At the G₀W₀@r2SCAN level, hexagonal CoI3O9 [No. 173] (start: r²SCAN) shows a minimum direct G0W0 band gap (r2SCAN starting point) of 3.08 eV and a minimum direct gap minus fundamental gap from G0W0 on top of r2SCAN of 0.02 eV.
According to G₀W₀@r2SCAN, orthorhombic MgSiN2 [Pna21] (start: r²SCAN) has a minimum direct G0W0 band gap (r2SCAN starting point) of 6.73 eV and a minimum direct gap minus fundamental gap from G0W0 on top of r2SCAN of 0.45 eV. In the lab, MgSiN2 (Pna21) shows a smallest direct gap of 6.35 eV (film, optical transmittance).
According to G₀W₀@r2SCAN, orthorhombic Ta3NaO8 [No. 72] has a minimum direct G0W0 band gap (r2SCAN starting point) of 4.64 eV and a minimum direct gap minus fundamental gap from G0W0 on top of r2SCAN of 0.13 eV.
At the G₀W₀@r2SCAN level, orthorhombic TiAlLiO4 [No. 74] shows a minimum direct G0W0 band gap (r2SCAN starting point) of 5.24 eV and a minimum direct gap minus fundamental gap from G0W0 on top of r2SCAN of 0.00 eV.
At the G₀W₀@r2SCAN level, rhombohedral NaB2F7 [No. 148] (start: r²SCAN) shows a minimum direct G0W0 band gap (r2SCAN starting point) of 14.29 eV and a minimum direct gap minus fundamental gap from G0W0 on top of r2SCAN of 0.07 eV.
According to G₀W₀@r2SCAN, Sr3CaB8O16 [P1] has a minimum direct G0W0 band gap (r2SCAN starting point) of 9.70 eV and a minimum direct gap minus fundamental gap from G0W0 on top of r2SCAN of 0.00 eV.
According to G₀W₀@r2SCAN, monoclinic Ag2S4O13 [No. 5] (start: r²SCAN) has a minimum direct G0W0 band gap (r2SCAN starting point) of 6.50 eV and a minimum direct gap minus fundamental gap from G0W0 on top of r2SCAN of 0.10 eV.
According to G₀W₀@r2SCAN, monoclinic CdSeO3 [No. 14] has a minimum direct G0W0 band gap (r2SCAN starting point) of 6.01 eV and a minimum direct gap minus fundamental gap from G0W0 on top of r2SCAN of 0.00 eV.